We ran PBE on CuNiZr (space group P-62m) (ε = +1.5% along [1-100], all other strain components zero) and found that its density of states within about 0.2 eV of the Fermi level is 0.752 states/eV per atom, its energy relative to the unstrained cell is 1.912 meV/atom and its uniaxial stress, positive in tension is 2.789 GPa.
We ran PBE on copper gallium oxide (CuGaO2) (space group P3m1) (at a pressure of 6 GPa) (remark: doubtful: the average over energy may be far from the value at the Fermi level itself, and can even change the other way) and found that its density of states within about 0.2 eV of the Fermi level is 0.415 states/eV per atom.
We ran PBEsol on Pb8CdAu (space group C222) (lattice parameters set to AuCdIn8 values) (remark: doubtful) and found that its density of states within about 0.2 eV of the Fermi level is 0.312 states/eV per atom.
We ran PBE on RuNbP2 (space group P3m1) (at 6 GPa) and found that its density of states within about 0.2 eV of the Fermi level is 0.855 states/eV per atom and its mean Fermi velocity is 3.469 10⁵ m/s.
We ran r²SCAN on gold (Au) (at a pressure of 8 GPa) and found that its density of states within about 0.2 eV of the Fermi level is 0.258 states/eV per atom, its mean Fermi velocity is 14.56 10⁵ m/s, its Drude plasma energy (mean over directions) is 9.456 eV and its resistivity times mean free path, ρλ (mean over directions) is 8.126 10⁻¹⁶ Ω m². Measurements on Au (Fm-3m) at ambient pressure find a plasma energy of 8.9 eV (Drude fit with constant interband permittivity).
We ran LDA+SOC on η-Sn4Au (space group Ccce) ((001)-plane biaxial strain: -0.5%) and found that its density of states within about 0.2 eV of the Fermi level is 0.450 states/eV per atom.
When MoReS6 (space group P4/m) is calculated with r2SCAN+rVV10, the density of states within about 0.2 eV of the Fermi level is 0.338 states/eV per atom.
When GaAl3P4 (space group I422) (at a pressure of 3 GPa) is calculated with revPBE, the density of states within about 0.2 eV of the Fermi level is 0.394 states/eV per atom.
We ran PBEsol on MoCu (space group R-3m) (on the lattice of NbCu) and found that its density of states within about 0.2 eV of the Fermi level is 0.814 states/eV per atom and its mean Fermi velocity is 5.286 10⁵ m/s.
We ran LDA on Rh3Ge2Se2 (space group R-3m) and found that its density of states within about 0.2 eV of the Fermi level is 0.385 states/eV per atom.
When Pb3GeSn2 (space group Imm2) is calculated with PBEsol, the density of states within about 0.2 eV of the Fermi level is 0.227 states/eV per atom.
We ran PBE on L11 CuPt and found that its density of states within about 0.2 eV of the Fermi level is 0.436 states/eV per atom and its mean Fermi velocity is 7.285 10⁵ m/s.
When rock-salt CrN (space group Fm-3m) is calculated with PBE (remark: not the ground state), the density of states within about 0.2 eV of the Fermi level is 1.167 states/eV per atom, the mean Fermi velocity is 2.141 10⁵ m/s, the spin polarisation near the Fermi level is 71.51 % and the largest spin moment on one atom is 2.300 μB. In the lab, it shows an ordered moment of 2.4 μB (for Cr, in the orthorhombic phase below the Néel point, by neutron diffraction).
When 1T-molybdenum ditelluride (at a pressure of 1 GPa) is calculated with rev-vdW-DF2, the density of states within about 0.2 eV of the Fermi level is 0.396 states/eV per atom, the mean Fermi velocity is 3.380 10⁵ m/s and the enthalpy relative to the trigonal prismatic (2H) structure is 170.9 meV/atom.
We ran r2SCAN+rVV10 on VWN2 (space group Imm2) (-2% uniaxial strain along [100]) and found that its density of states within about 0.2 eV of the Fermi level is 0.491 states/eV per atom and its mean Fermi velocity is 4.185 10⁵ m/s.
We ran PBE on ZrHfGe2N4 (space group Pmm2) (remark: doubtful) and found that its density of states within about 0.2 eV of the Fermi level is 0.264 states/eV per atom.
We ran PBE on Au5Sn (space group R32) and found that its density of states within about 0.2 eV of the Fermi level is 0.284 states/eV per atom.
We ran LAK on SnNi2Sc2 (space group P4/mbm) (+1.5% [001] uniaxial strain) and found that its density of states within about 0.2 eV of the Fermi level is 0.647 states/eV per atom.
We ran PBEsol on AgCo2 (space group I4/mmm) ((001)-plane biaxial strain: -3.6%) and found that its density of states within about 0.2 eV of the Fermi level is 0.863 states/eV per atom, its mean Fermi velocity is 3.626 10⁵ m/s, its spin polarisation near the Fermi level is -61.35 %, its largest spin moment on one atom is 1.568 μB, its energy relative to the unstrained cell is 18.02 meV/atom and its mean in-plane stress, positive in tension is -7.130 GPa.
We ran r²SCAN on ReMoS2Se2 (space group P3m1) and found that its density of states within about 0.2 eV of the Fermi level is 0.607 states/eV per atom.
When PbGe (space group F-43m) is calculated with PW91, the density of states within about 0.2 eV of the Fermi level is 0.195 states/eV per atom and the mean Fermi velocity is 7.725 10⁵ m/s.
When hcp silver (space group P63/mmc) is calculated with AM05, the density of states within about 0.2 eV of the Fermi level is 0.279 states/eV per atom and the mean Fermi velocity is 12.86 10⁵ m/s.
When a nanosheet of Ni2PClBr2 is calculated with PBEsol, the density of states within about 0.2 eV of the Fermi level is 0.409 states/eV per atom, the spin polarisation near the Fermi level is -5.17 % and the largest spin moment on one atom is 0.750 μB.
We ran PBE on PbAu2Ca2 (space group P4/mbm) (-1% [110] uniaxial strain) and found that its density of states within about 0.2 eV of the Fermi level is 0.402 states/eV per atom and its uniaxial stress, positive in tension is -0.636 GPa.
When TiHfN (space group Cmmm) is calculated with rev-vdW-DF2, the density of states within about 0.2 eV of the Fermi level is 0.449 states/eV per atom.
When Hg2Ca3 (space group P4/mbm) ((110)-plane biaxial strain: +1.5%) is calculated with PBE, the density of states within about 0.2 eV of the Fermi level is 0.794 states/eV per atom, the energy relative to the unstrained cell is 2.025 meV/atom and the mean in-plane stress, positive in tension is 0.666 GPa.
When VWGe2Si2 (space group P4/mmm) (-1% biaxial strain in the (001) plane) is calculated with PBEsol, the density of states within about 0.2 eV of the Fermi level is 0.338 states/eV per atom, the energy relative to the unstrained cell is 3.847 meV/atom and the mean in-plane stress, positive in tension is -4.252 GPa.
We ran vdW-DF-cx on a nanosheet of SnVS4 (lattice parameters set to VSnSe4 values) and found that its density of states within about 0.2 eV of the Fermi level is 0.470 states/eV per atom.
We ran WC on a nanosheet of niobium ditelluride (NbTe2) and found that its density of states within about 0.2 eV of the Fermi level is 0.720 states/eV per atom.
We ran LDA on Zn2Cu3S5 (space group I4/mmm) and found that its density of states within about 0.2 eV of the Fermi level is 0.437 states/eV per atom.
When AlBaGe (space group P-6m2) ((0001) in-plane biaxial strain of +2.25%, no out-of-plane cell relaxation) is calculated with PBEsol, the density of states within about 0.2 eV of the Fermi level is 0.575 states/eV per atom, the mean Fermi velocity is 4.637 10⁵ m/s, the energy relative to the unstrained cell is 11.16 meV/atom and the mean in-plane stress, positive in tension is 2.636 GPa.
We ran r²SCAN on Bi8AuPd (space group C222) and found that its density of states within about 0.2 eV of the Fermi level is 0.556 states/eV per atom.